First-principles data

Calculations on Sr3NF3 (space group Pm-3m) with LDA yield an elastic constant C44 of 34.05 GPa, a Poisson's ratio (Hill average) of 0.244, a longitudinal speed of sound in a polycrystal of 5.546 km/s, a transverse speed of sound in a polycrystal of 3.226 km/s and an elastic Debye temperature of 404.6 K.

With PET-OMAD-S (machine-learned potential), we obtain for β-MoSi2 (space group P6222) (+1.8% shear strain between [1-100] and [0001]) (remark: without LO-TO splitting) a highest zone-center phonon of 403 cm⁻¹. Measurements on unstrained MoSi2 (I4/mmm) find a highest zone-centre phonon of 440 cm⁻¹ (Raman scattering).

Calculations on Zn2SnO4 (space group I-42d) with PET-OMat-S (machine-learned potential) yield a volume of 13.7 Å³ per atom.

With PBEsol+SOC, we obtain for La2Ru4ZnSn3 (space group P-4m2) a density of states within about 0.2 eV of the Fermi level of 0.502 states/eV per atom.

With r2SCAN, we obtain for Na2SnCd2Te4 (space group C2/m) a density of 5.099 g/cm³, a mean distance to the nearest neighbour of 2.936 Å, a lattice constant a of 17.09 Å, a lattice constant b of 4.507 Å, a lattice constant c of 8.693 Å and a β of the conventional cell of 118.9 °.

With r2SCAN, we obtain for BaSr2Cu6Ga3 (space group C2/m) a mean distance from Ba to its 14 nearest neighbours of 3.474 Å and a mean distance from Sr to its 14 nearest neighbours of 3.460 Å.

Calculations on Hf3S3Se2Te (space group P3m1) with HSE06+D3(BJ) yield a density of states within about 0.2 eV of the Fermi level of 0.098 states/eV per atom.

Calculations on Fe2AlGa3O8 (space group R-3m) with MACE-MPA-0 (machine-learned potential) (remark: not the ground state) yield a volume of 10.9 Å³ per atom.